[PW91] tetragonal In₂GaYN₄ (I4̄, no. 82): calculated smallest valence-to-conduction band gap at the same k-point = 1.293 eV
[HSE06@PBE] ZnCdGeSiO6 (R3), +3% uniaxial strain along [0001], other dimensions held: calculated smallest valence-to-conduction band gap at the same k-point = 4.189 eV
[HSE06@PBE] orthorhombic KAuS₅ (Ibam, no. 72): calculated smallest valence-to-conduction band gap at the same k-point = 2.703 eV
[DFT-HSE06] diamond (C), +0.75% biaxial strain in the (111) plane: calculated smallest valence-to-conduction band gap at the same k-point = 6.841 eV [lab value: unstrained C (diamond, Fd-3m): smallest direct gap = 7.3 eV (Γ25'v to Γ15c)]
[HSE06+D3(BJ)] tetragonal ZnSc₂SiO₆ (I4/m, no. 87), at 4 GPa: calculated smallest valence-to-conduction band gap at the same k-point = 4.098 eV
[DFT (LDA)] ZrCl4 (P2/c), at 8 GPa: calculated smallest valence-to-conduction band gap at the same k-point = 2.595 eV
[DFT-PBEsol] zinc-blende AlN, -1.6% biaxial strain in the (110) plane: calculated smallest valence-to-conduction band gap at the same k-point = 4.034 eV [lab value: AlN (F-43m): smallest direct gap = 5.93 eV (film, spectroscopic ellipsometry)]
[revPBE+D3(BJ)] monoclinic MgGeO₃ (C2/m, no. 12), -1% biaxial strain in the (001) plane: calculated smallest valence-to-conduction band gap at the same k-point = 3.110 eV [lab value: unstrained MgGeO3 (Pbca): optical gap = 5.68 eV (polycrystal, 295 K, diffuse reflectance)]
[HSEsol] pyrochlore Hg₂Ta₂O₇: calculated smallest valence-to-conduction band gap at the same k-point = 2.600 eV
[DFT (LDA)] hexagonal WSeTe (P6₃mc, no. 186), +1% uniaxial strain along [11-20]: calculated smallest valence-to-conduction band gap at the same k-point = 1.316 eV
[DFT-PBEsol] tetragonal ordered RbCl₀.₈I₀.₂ (P4/mmm, no. 123), on the lattice of Cs5Cl4I: calculated smallest valence-to-conduction band gap at the same k-point = 3.421 eV
[HSE06@PBE] orthorhombic CdHgPCl (Pmm2, no. 25), +1.2% biaxial strain in the (010) plane: calculated smallest valence-to-conduction band gap at the same k-point = 1.866 eV
[optB88-vdW] cubic Sr₂HfSnO₆ (Fm3̄m, no. 225), at 4.5 GPa: calculated smallest valence-to-conduction band gap at the same k-point = 4.413 eV
[DFT-HSE06] SrSc2TiO6 (R3): calculated smallest valence-to-conduction band gap at the same k-point = 5.189 eV
[PBE0] rutile TiO₂ (P4₂/mnm, no. 136), +1.5% biaxial strain in the (100) plane: calculated smallest valence-to-conduction band gap at the same k-point = 4.080 eV [lab value: unstrained TiO2 (rutile, P42/mnm): smallest direct gap = 3.2 eV]
[DFT-PBE] rhombohedral K₄InTaCl₁₂ (R3̄m, no. 166): calculated smallest valence-to-conduction band gap at the same k-point = 1.623 eV